Calculated properties

When magnesium monosulfide (MgS) (space group R3m, no. 160) is calculated with r2SCAN meta-GGA, the volume per atom is 22.7 Å3/atom. When MgS (Fm-3m) is measured, the volume is 17.61 Å³/atom (diffraction). We ran r2SCAN meta-GGA on the magnesium iridium boride MgIr$_3$B$_2$ (space group P6/mmm, no. 191) and found that its ΔE$_f$ is -0.42 eV per atom. When the barium vanadium oxide BaV$_{10}$O$_{17}$ (space group C2/c, no. 15) is calculated with r2SCAN+U, the J$_s$ is 0.38 T. When copper germanium sulphide (Cu$_2$GeS$_3$) (space group Cmc2$_1$, no. 36) is calculated with r2SCAN+SOC, the valence-band Δ$_{SO}$ is 0.051 eV, the spin splitting of the valence band is 18 meV, the spin-splitting parameter α of the valence band is 0.38 eV Å, the SOC-induced conduction-band spin splitting is 0.00 meV and the coefficient α of the linear-in-k spin splitting in the conduction band is 0.07 eV Å. When Bi$_2$AgGeTe$_4$ (space group P2/m, no. 10) is calculated with r2SCAN+rVV10, the E$_F$-referenced center of mass of the occupied Te 5p partial DOS is -3.47 eV. When CrCs$_2$I$_2$Cl$_2$ (space group Cmce, no. 64) is calculated with r2SCAN+U+rVV10, the size of the spin moment per chromium atom with spin-orbit interaction included is 3.49 μ_B and the total m$_s$ (with SOC) is 4.00 μB per formula unit. When YScPt$_2$ intermetallic (space group Amm2, no. 38) is calculated with r2SCAN meta-GGA, the average interband contribution to Im(ε) in the 800–2500 nm range is 26. When the radium thorium oxide Ra$_6$ThO$_8$ (space group Fm$\bar{3}$m, no. 225) is calculated with HSE06 hybrid DFT, the calculated E$_g$ (direct) is 3.57 eV, the calculated electronic band gap E$_g$ with SOC included is 3.39 eV and the calculated direct band gap with SOC is 3.39 eV.